Computed values

orthorhombic Cr₂NbVO₈ (space group Pmmm) was studied in BLYP, where its atomic volume equals 10.9 A^3/atom. monoclinic C₂Cl₃N (space group P2₁/c) (at a pressure of 1.5 GPa) was studied in HISS+SOC, where its calculated minimum direct band gap equals 6.548 eV and its m_h* (harmonic average over directions) equals 2.880 m₀. Within r²SCAN, monoclinic ZrSnS₂Se₂ (space group Cm) (+3% equibiaxial strain in (010)) is found to have a first-shell Sn bond distance (max.) of 2.793 Å and a lattice strain Δd/d_0 of the (010) planes of -1.483 %. trigonal ordered Al₀.₂₅Ga₀.₇₅As₀.₂₅Sb₀.₇₅ (space group P3m1) (+2% equibiaxial strain in (0001)) was studied in optB88-vdW, where its average DOS within approximately ±0.2 eV of the Fermi level equals 0.043 states/eV per atom. orthorhombic Co₂PtSiO₄ (space group Fmm2) was studied in HSE06, where its calculated VBM–CBM gap equals 1.97 eV. monoclinic Mg₂MnCl₆ (space group C2/m) (ISPIN = 1) was studied in rev-vdW-DF2, where its atomic volume equals 20.7 A^3/atom. cubic W₃Ir (space group Pm3̄n) was studied in PBEsol, where its E_f equals -0.03 eV/atom. tetragonal ordered Sn₀.₅Ge₀.₅Se₂ (space group P4̄2c) was studied in MACE-MPA-0 (machine-learned potential), where its lowest Γ-point phonon frequency excluding acoustic modes (imaginary reported as negative) equals 34.66 1/cm. Within r2SCAN+D4, orthorhombic CFN (space group Imm2) is found to have a calculated minimum direct band gap of 6.714 eV. Within HSE06, L12 Ni3Sn (space group Pm-3m) (-2.4% uniaxial strain along [001]) (remark: doubtful: the average over energy may be far from the value at the Fermi level itself, and can even change the other way) is found to have an average DOS within approximately ±0.2 eV of the Fermi level of 0.336 states/eV per atom. monoclinic ordered W₀.₅Mo₀.₅PSb (space group Cm) (+1.2% equibiaxial strain in (001)) was studied in SCAN, where its average DOS within approximately ±0.2 eV of the Fermi level equals 0.198 states/eV per atom. triclinic C₁₆H₁₁ClO (space group P1) (-1% equibiaxial strain in (001)) was studied in r2SCAN+D3(BJ)-ATM, where its m_h* (harmonic average over directions) equals 2.571 m₀. Within r²SCAN, trigonal Hg₆S₂SeTe₃ (space group P3m1) (constrained to the Cd₆S₂SeTe₃ lattice) is found to have a mean nearest-neighbour distance of 2.652 Å and a ⟨d_NN⟩ (Hg site, 4-fold coordination) of 2.718 Å. orthorhombic Pd₄AuCuSn₂ (space group Pmmm) (-4.5% equibiaxial strain in (001)) was studied in SOGGA11, where its average DOS within approximately ±0.2 eV of the Fermi level equals 0.512 states/eV per atom, its E_strain equals 37.92 meV/atom and its mean in-plane normal stress in the tension-positive convention equals -8.690 GPa. rhombohedral Ti₅Al₂C₃ (space group R3̄m) (uniaxially strained by +1% along [112̄0]) was studied in HISS, where its calculated VBM–CBM gap equals 0.00 eV. cubic UCu₅ (space group F4̄3m) was studied in LDA+SOC, where its E_f equals 0.11 eV/atom. Within LDA, MnFeZrGe2 (space group I-4m2) is found to have an average DOS within approximately ±0.2 eV of the Fermi level of 0.701 states/eV per atom, a spin polarisation of the electronic states near the Fermi level of -33.06 % and a largest local magnetic moment (spin contribution) of 2.164 μB. Within PBEsol, orthorhombic OsIn₂ (space group Fddd) (remark: without LO-TO splitting) is found to have a maximum zone-center phonon frequency (no LO-TO splitting) of 228 1/cm. Within r²SCAN, cubic Ti₆InSn (space group Pm3̄) is found to have an E_f of -0.25 eV/atom. orthorhombic Li₃NpO₄ (space group Fmmm) was studied in PBEsol, where its compression modulus equals 95 GPa. Within LDA, cubic VF₃ (space group Pm3̄m) (parallel spin configuration) is found to have a magnetic moment per atom of 0.50 Bohr magnetons per atom. monoclinic Ga₂Al₂N₃Sb (space group Cm) was studied in r²SCAN, where its atomic volume equals 16.8 A^3/atom. Within rVV10+SOC, trigonal Ce₂O₃ (space group P3̄m1) is found to have an average DOS within approximately ±0.2 eV of the Fermi level of 1.658 states/eV per atom, a largest local magnetic moment (spin contribution) of 0.863 μB and a maximum magnitude of the site-projected orbital moment of 0.544 μB. trigonal Pt₂Ni₃Sn₄ (space group P3m1) was studied in LDA, where its average DOS within approximately ±0.2 eV of the Fermi level equals 0.443 states/eV per atom. Within HSE06, tetragonal BeZnSeTe (space group I4̄m2) is found to have an atomic volume of 22.7 A^3/atom. Within r2SCAN+D3(BJ), monoclinic LuTaS₄ (space group P2/m) is found to have a Hill shear modulus of 27.16 GPa, a Young's modulus (Voigt–Reuss–Hill average) of 65.69 GPa and a Poisson's ratio (Voigt–Reuss–Hill average) of 0.209. Within EAM (force field), rhombohedral Fe₅Co₂Pt (space group R3m) (+3% equibiaxial strain in (0001)) is found to have an atomic volume of 12.0 A^3/atom. tetragonal Mg₃Y₄Ag (space group P4/mmm) was studied in r²SCAN, where its calculated density equals 4.191 g cm⁻³, its mean nearest-neighbour distance equals 3.231 Å, its lattice parameter a equals 3.756 Å, its unit-cell edge length c equals 15.06 Å and its average distance from the Y site to its first coordination shell equals 3.384 Å. monoclinic Co₂NiCu (space group P2₁/m) was studied in HSE06 (remark: doubtful: the run may have ended in a false, metastable or unconverged electronic or spin state), where its magnetic moment per atom equals 1.17 Bohr magnetons per atom. Within r²SCAN, Cs3AsO4 (space group Imm2) is found to have an atomic volume of 24.1 A^3/atom. Measurements on Cs3AsO4 (Pnma) find a volume of 23.30 Å³/atom (diffraction). Within HSE06, hexagonal Zr₅Ta (space group P6̄2m) (constrained to the Ti₅Ta lattice) is found to have a calculated VBM–CBM gap of 0.00 eV. Within PET-OMat-S (machine-learned potential), trigonal Cs₂NaCrI₆ (space group P3̄m1) is found to have an atomic volume of 46.6 A^3/atom.